Simulation summary

Within r2SCAN meta-GGA, Sr3MnTaO7 (space group Aea2) is found to have a largest spin moment on one atom of 3.730 μB.
grattarolaite (Fe₃PO₇) was studied in DFT (PBE) (remark: not the ground state), where its largest spin moment on one atom equals 3.996 μB. Experimentally, it has an ordered moment of 4.3 μB (rhombohedral, non-centrosymmetric, powder, for Fe).
Li3CuV2O6 (space group C2/m) was studied in r2SCAN meta-GGA, where its largest spin moment on one atom equals 1.180 μB.
Within DFT (PBE), VOsC₂ (space group Pnma) is found to have a largest spin moment on one atom of 0.000 μB.
Mg2GdCd5 (space group Cmcm) was studied in PBE+U, where its largest spin moment on one atom equals 7.020 μB.
alpha-MnTe (space group P6₃/mmc) was studied in DFT (PBE), where its largest spin moment on one atom equals 4.134 μB, its density of states within about 0.2 eV of the Fermi level equals 0.166 states/eV per atom and its mean Fermi velocity equals 2.918 10⁵ m/s. Experiment gives it an ordered moment of 4.62 μB (single crystal, for Mn, 2 K, single-crystal neutron diffraction).
Within DFT (PBEsol), Sr₂FeTeO₆ (space group Fm3̄m) is found to have a largest spin moment on one atom of 3.636 μB.
ZnCdCu₂F₈ (space group Cccm) was studied in PBE+U, where its largest spin moment on one atom equals 0.778 μB.
Na₃Mg₃FeGe₄ (space group P6₃mc) was studied in DFT (PBE), where its largest spin moment on one atom equals 1.790 μB.
perovskite KFeF₃ was studied in DFT (PBE) (remark: not the ground state), where its largest spin moment on one atom equals 3.355 μB. Experimentally, it has an ordered moment of 4.42 μB (for Fe).
A freestanding sheet of CdNi₂Br₆ (+2% uniaxial strain in its plane, at right angles to a shortest lattice vector) was studied in DFT (PBEsol), where its largest spin moment on one atom equals 1.342 μB, its energy relative to the unstrained cell equals 1.739 meV/atom and its uniaxial stress, positive in tension equals 0.769 N/m.
Within HSE06 hybrid DFT, La₂CoTiO₆ (space group Fm3̄m) (remark: doubtful: the run may have ended in a false, metastable or unconverged electronic or spin state) is found to have a largest spin moment on one atom of 0.920 μB. When La2CoTiO6 (P21/c) is measured, the ordered moment is 2.88 μB (for Co, 1.5 K, neutron powder diffraction).
NaMnAs (space group P4/nmm) (+2.4% biaxial strain in the (110) plane, other dimensions held) was studied in TASK, where its largest spin moment on one atom equals 4.061 μB. Measurements on unstrained NaMnAs (PbFCl type, P4/nmm) find an ordered moment of 4.01 μB (for Mn, extrapolated to 0 K).
Within DFT (PBE), Cr₂MnB (space group Pnma) is found to have a largest spin moment on one atom of 1.310 μB.
CaMnGe2O7 (space group Ama2) was studied in r2SCAN meta-GGA, where its largest spin moment on one atom equals 2.560 μB.
Sc₂Ni₂Al (space group P4/mbm) was studied in DFT (PBE), where its largest spin moment on one atom equals 0.000 μB.
Within DFT (PBEsol), Cr₂OSeBr₂ (space group Pmm2) (on the lattice of Cr2OSBr2) is found to have a largest spin moment on one atom of 3.417 μB.
SrEu₃O₄ (space group Pm3̄m) was studied in HSE06 hybrid DFT, where its largest spin moment on one atom equals 6.768 μB.
Within PBE0, Gd₂O₃ (space group P3̄m1) (on the lattice of La2O3) is found to have a largest spin moment on one atom of 6.852 μB.
Within DFT (PBE), Y₅Co₂Al₂ (space group Pbam) is found to have a largest spin moment on one atom of 0.380 μB.
Within DFT (PBEsol), NiV₂O₆ (space group C2/m) is found to have a largest spin moment on one atom of 1.433 μB.
Within vdW-DF-C09, HfVTi₂O₈ (space group Cmmm) is found to have a largest spin moment on one atom of 0.828 μB.
A freestanding sheet of PdTaVS₆ was studied in HSE06 hybrid DFT, where its largest spin moment on one atom equals 1.729 μB.
Within WC, FeZnTe₂ (space group P4̄m2) is found to have a largest spin moment on one atom of 3.101 μB.